r2SCAN+rVV10 predicts that PaO₂I (space group P3̄m1) has a theoretical least direct gap of 1.15 eV.
DFT-HSE06 gives K₃SeS₂ (space group P31m) a theoretical least direct gap of 2.55 eV.
DFT-r2SCAN gives Cu₃MgO₄ (space group P1̄) a theoretical least direct gap of 0.77 eV.
r2SCANh predicts that CaMn2Sb2 (space group P42mc) has a theoretical least direct gap of 1.10 eV and a density of 4.86 g/cm³.
DFT-HSE06 gives Cs3IO2(IO3)2 (space group Cm) a theoretical least direct gap of 3.21 eV.
DFT-HSE06 predicts that chlorargyrite (silver chloride) has a theoretical least direct gap of 4.62 eV. Experimentally, AgCl (Fm-3m) has a smallest direct gap of 5.15 eV.
r2SCAN+U predicts that lithium iron(III) oxide (space group P4₃2₁2) has a theoretical least direct gap of 3.57 eV.
DFT-HSE06 gives AgPbOBr (space group P4/nmm) a theoretical least direct gap of 1.19 eV.
DFT-PBE gives LuHfHO₃ (space group P2₁) a theoretical least direct gap of 3.74 eV.
DFT-r2SCAN predicts that Tl2CuBrF3 (space group Aea2) has a theoretical least direct gap of 1.35 eV.
DFT-r2SCAN gives KAgO (space group I4/mmm) a theoretical least direct gap of 2.02 eV.
r2SCAN+rVV10 predicts that LiIn₅Se₄S₄ (space group F4̄3m) has a theoretical least direct gap of 0.57 eV.
DFT-r2SCAN gives CaSi₂CN₂ (space group Cc) a theoretical least direct gap of 2.66 eV.
DFT-r2SCAN predicts that lanthanum fluoride (space group P6₃/mmc) (no spin) has a theoretical least direct gap of 6.84 eV. Measurements on LaF3 (P-3c1) find an optical gap of 10.1 eV (295 K, synchrotron VUV absorption edge).
DFT-HSE06 predicts that Ca3BiS3Br3 (space group R-3m) has a theoretical least direct gap of 1.81 eV.
DFT-PBE gives BeCN₂ (space group I4̄2d) a theoretical least direct gap of 4.48 eV.
DFT-HSE06 predicts that LuAP (space group R3c) has a theoretical least direct gap of 7.02 eV and a density of 8.27 g/cm³. When LuAlO3 (perovskite, Pnma) is measured, the density is 8.34 g/cm³ (single crystal).
DFT-HSE06 gives Ac₂MnFeO₆ (space group P1̄) a theoretical least direct gap of 2.79 eV and a density of 8.72 g/cm³.
DFT-r2SCAN gives scandium arsenate (space group I4₁/a) (no spin) a theoretical least direct gap of 4.46 eV.
DFT-HSE06 predicts that Cs₂NaAuF₆ (space group P4/mmm) has a theoretical least direct gap of 1.96 eV.
DFT-HSE06 predicts that ThTiGeO6 (space group Cm) has a theoretical least direct gap of 5.12 eV, a density of 6.59 g/cm³ and an energy above competing phases of 53 meV/atom.
DFT-HSE06 gives Ra4Ba2Au3As3 (space group P-3m1) a theoretical least direct gap of 0.99 eV.
DFT-HSE06 gives KAlTiO₄ (space group P6₃) a theoretical least direct gap of 6.08 eV.
DFT-HSE06 gives NaPS₂ (space group Cm) a theoretical least direct gap of 1.66 eV, a density of 2.20 g/cm³ and an energy above competing phases of 264 meV/atom.
DFT-HSE06 gives CsCuI₃ (space group I4/mmm) a theoretical least direct gap of 0.75 eV.
DFT-r2SCAN predicts that silver plumbite (space group C2/c) has a theoretical least direct gap of 1.91 eV.
DFT-HSE06 gives BaLaFeO₄ (space group I4mm) a theoretical least direct gap of 3.48 eV, a density of 6.45 g/cm³ and an energy above competing phases of 46 meV/atom.
DFT-HSE06 gives Ba₄ZnS₅ (space group C2/m) a theoretical least direct gap of 3.07 eV.
HSEsol gives SbI3Cl6 (space group C2/m) a theoretical least direct gap of 2.34 eV, a theoretical band gap with spin-orbit coupling of 2.18 eV, a density of 2.88 g/cm³ and an energy above competing phases of 6 meV/atom.
r2SCAN+rVV10 gives K2RuF6 (space group P-3m1) a theoretical least direct gap of 0.64 eV.
DFT-r2SCAN predicts that InAl₃O₆ (space group R32) has a theoretical least direct gap of 4.58 eV.
DFT-HSE06 gives strontium magnesium niobate (space group P3̄m1) a theoretical least direct gap of 4.49 eV.